{"formula": "Mg5 Pd4 Pt1", "sg": "P4/mmm, tetragonal", "case": "under +3.38% shear between [100] and [001]", "xc": "HSE06", "calculated bandgap [eV]": 0.00}
{"formula": "V3NiCo4Si4", "sg": "Pm", "xc": "r²SCAN", "remark": "doubtful", "ρ_calc [g/cm^3]": 6.568, "mean nearest-neighbour distance [Å]": 2.316, "unit-cell parameter a [Å]": 5.800, "b lattice parameter [Å]": 3.613, "length of lattice vector c [Å]": 6.753, "lattice parameter β (conventional cell) [degrees]": 90.90}
{"formula": "Hf4 S7 Se3 Sn1", "sg": "P3m1, trigonal", "xc": "LDA", "calculated minimum vertical band gap [eV]": 1.178}
{"formula": "NaCaAs", "sg": "F-43m", "case": "on the lattice of NaCaP", "xc": "HSE06", "remark": "doubtful", "hole effective mass (harmonic mean over directions) [mₑ]": 2.412}
{"formula": "Ag1 Se1", "sg": "I4/m, tetragonal", "xc": "vdW-DF-cx", "density of electronic states g(E) within roughly 0.2 eV on either side of the Fermi level [states/eV per atom]": 0.342}
{"formula": "F5 Ge1 K2 Na1 O1", "sg": "I4mm, tetragonal", "xc": "G0W0+BSE", "Eb (lowest direct exciton) [eV]": 1.877, "lowest bright exciton energy [eV]": 5.409, "real part of the complex refractive index at 589 nm with excitonic effects": 1.479}
{"formula": "Co4Ni3Cu", "sg": "P2/m", "case": "+2% uniaxial strain along [010]", "xc": "SevenNet-l3i5 (machine-learned potential)", "energy relative to the unstrained structure [meV atom⁻¹]": 3.380, "tension-positive uniaxial stress [GPa]": 4.788}
{"formula": "P1 Pd1 Rh1", "sg": "P4/nmm, tetragonal", "case": "at the lattice parameters of RhPdAs", "xc": "r²SCAN", "B0 [GPa]": 93}
{"formula": "Ag1 Bi1 Zn1", "sg": "C2/m, monoclinic", "case": "biaxial ε∥ = +1.2%, (010) plane", "xc": "HSE06", "density of electronic states g(E) within roughly 0.2 eV on either side of the Fermi level [states/eV per atom]": 0.210, "energy relative to the unstrained structure [meV atom⁻¹]": 1.290, "mean in-plane stress σ∥ (positive = tensile) [GPa]": 0.776}
{"formula": "As1 B4 Ga1 Sb4", "sg": "Cm, monoclinic", "case": "-3.6% biaxial strain in (001), no Poisson relaxation", "xc": "r²SCAN", "mean nearest-neighbour distance [Å]": 2.194, "minimum distance from As to its nearest neighbors [Å]": 2.054, "maximum distance from As to its first-shell neighbors [Å]": 2.139}
{"formula": "Au3NbTe4", "sg": "Imm2", "xc": "r²SCAN", "ρ_calc [g/cm^3]": 8.684, "mean nearest-neighbour distance [Å]": 2.706, "unit-cell parameter a [Å]": 8.589, "b lattice parameter [Å]": 8.741, "length of lattice vector c [Å]": 12.17}
{"formula": "Ge1 O4 Si1", "sg": "P-421m, tetragonal", "case": "biaxial ε∥ = +0.8%, (001) plane", "xc": "SCAN", "volume [Å³ per atom]": 8.7}
{"formula": "Pd1 Pt5", "sg": "C2/m, monoclinic", "case": "-1.5% uniaxial strain parallel to [010]", "xc": "PBEsol", "density of electronic states g(E) within roughly 0.2 eV on either side of the Fermi level [states/eV per atom]": 1.752, "energy relative to the unstrained structure [meV atom⁻¹]": 2.587, "tension-positive uniaxial stress [GPa]": -4.043}
{"formula": "SbNi2GaO6", "sg": "R3", "xc": "PBEsol+DMFT", "largest screened d-shell local moment in the paramagnetic phase [μB]": 1.878, "maximum short-time (τ = 0) d-shell moment [μB]": 1.913}
{"formula": "Ru3 Si2 Y1", "sg": "P6/mmm, hexagonal", "case": "biaxial ε∥ = -2%, (10-10) plane", "xc": "PET-MAD-S 1.6 (machine-learned potential)", "volume [Å³ per atom]": 15.5}
{"formula": "Pb", "sg": "I4/mmm, tetragonal", "xc": "LDA", "C33 [GPa]": 60.04, "C44 [GPa]": 20.82, "Poisson's ratio (Voigt–Reuss–Hill average)": 0.390, "longitudinal sound speed in the polycrystalline material [km s⁻¹]": 2.417, "polycrystalline transverse sound velocity [km s⁻¹]": 1.028, "elastic Debye temperature θD [K]": 112.5, "experiment": "Pb (Fm-3m): longitudinal speed of sound = 2160 m/s (298 K, annealed), transverse speed of sound = 0.7 km/s (isotropic); Pb (fcc, Fm-3m): Poisson's ratio = 0.44 (298 K); Pb (phase not stated): Debye temperature = 88 K (14 to 573 K, calorimetric, mean value fitted over temperature range)"}
{"formula": "TaN", "sg": "P-62m", "case": "+1% uniaxial strain along [1-100]", "xc": "MACE-MPA-0 (machine-learned potential)", "energy relative to the unstrained structure [meV atom⁻¹]": 0.826, "tension-positive uniaxial stress [GPa]": 2.424}
{"formula": "B2 Cd1 O4", "sg": "Cccm, orthorhombic", "xc": "PBEsol", "calculated minimum vertical band gap [eV]": 3.068}
{"formula": "S2 Sb2 Se1", "sg": "R3m, rhombohedral", "xc": "GW (G₀W₀@r2SCAN)", "calculated minimum vertical band gap [eV]": 0.512, "experiment": "S2 Sb2 Se1 (alloy, Pnma): band gap = 1.42 eV (film, optical transmission)"}
{"formula": "Cd1 Hg3 Te4", "sg": "I-42m, tetragonal", "case": "biaxial ε∥ = +2%, (100) plane", "xc": "HSE06", "calculated minimum vertical band gap [eV]": 0.156, "energy relative to the unstrained structure [meV atom⁻¹]": 4.271, "mean in-plane stress σ∥ (positive = tensile) [GPa]": 0.886}
{"formula": "Al3 Se2 Te2", "sg": "C2/m, monoclinic", "xc": "r2SCAN+rVV10", "density of electronic states g(E) within roughly 0.2 eV on either side of the Fermi level [states/eV per atom]": 0.210}
{"formula": "N", "sg": "C2/c, monoclinic", "xc": "LDA", "calculated bandgap [eV]": 7.14, "experiment": "N2 (Pa-3): optical gap = 8.5 eV (film, 6 K, VUV absorption)"}
{"formula": "HfWSi2C4", "sg": "P3m1", "case": "P3m1 order with 20% unlike pairs", "xc": "PBEsol", "volume [Å³ per atom]": 12.2}
{"formula": "Au1 Cu1 Pd2 Sn4", "sg": "P-31m, trigonal", "xc": "MACE-MPA-0 (machine-learned potential)", "heat of formation [eV per atom]": -0.31}
{"formula": "Cu4 Np1 O5", "sg": "I4/m, tetragonal", "xc": "PBEsol", "lowest Γ-point phonon frequency excluding acoustic modes (imaginary reported as negative) [1/cm]": -26.71}
{"formula": "Co2 Hf1 Sn1", "sg": "Pm-3m, cubic", "xc": "PBEsol+DMFT", "largest screened d-shell local moment in the paramagnetic phase [μB]": 0.397, "maximum short-time (τ = 0) d-shell moment [μB]": 1.418, "quasiparticle mass renormalisation": 1.643}
{"formula": "Nb5 V4 W1", "sg": "P4/mmm, tetragonal", "xc": "PET-OMat-S (machine-learned potential)", "heat of formation [eV per atom]": 0.05}
{"formula": "Co3 Mo1 Nb1 Ru1", "sg": "R3m, rhombohedral", "xc": "PBEsol+DMFT", "largest screened d-shell local moment in the paramagnetic phase [μB]": 0.434, "maximum short-time (τ = 0) d-shell moment [μB]": 1.832, "quasiparticle mass renormalisation": 1.497}
{"formula": "Ag3 F7 Sn1", "sg": "R3m, rhombohedral", "xc": "HSE06", "calculated bandgap [eV]": 2.61}
{"formula": "orthorhombic perovskite MgTiO3", "xc": "rigid-ion Morse (force field)", "volume [Å³ per atom]": 10.1, "experiment": "MgTiO3 (R-3): volume = 10.25 Å³/atom (diffraction)"}
{"formula": "Ga3 Hg1 Ir4", "sg": "P4/mmm, tetragonal", "case": "at the lattice parameters of Ir4ZnGa3", "xc": "PBEsol", "density of electronic states g(E) within roughly 0.2 eV on either side of the Fermi level [states/eV per atom]": 0.217}
{"formula": "Bi2 Na1 O6 Ta1", "sg": "R3, rhombohedral", "case": "100% unlike-species pairs, R3 ordering", "xc": "HSEsol", "calculated bandgap [eV]": 4.29}